Computed values

| compound | space group | system | measured | theory | remark | mean atomic volume [Å³/atom] |
|---|---|---|---|---|---|---|
| rhombohedral tetraarsenic triselenide (As4Se3) | R-3m, no. 166 | +1.5% [1-100] uniaxial strain | - | BEEF-vdW | - | 24.7 |
| rhombohedral BiCu2KCl6 | R-3, no. 148 | - | - | PET-OMAD-S (machine-learned potential) | - | 28.2 |
| orthorhombic Zn3Au2CuPd6 | Cmmm, no. 65 | - | - | DFT-r2SCAN | - | 14.6 |
| triclinic RuLaBa2O6 | P-1, no. 2 | (100) in-plane biaxial strain of +1% | unstrained RuLaBa2O6 (P-1): volume = 15.59 Å³/atom (diffraction) | r2SCAN+rVV10 | not the ground state | 15.7 |
| hexagonal molybdenum phosphide | - | - | volume = 14.35 Å³/atom (diffraction) | PET-OMat-S (machine-learned potential) | - | 14.5 |
| tetragonal MgBaRb2Sb2 | P-4m2, no. 115 | - | - | revTPSS | - | 42.3 |
| AgZnSH | R-3m | - | - | r2SCAN+D3(BJ)-ATM+SOC | - | 15.2 |
| rhombohedral WScN3 | R3c, no. 161 | - | - | DFT-r2SCAN | - | 11.6 |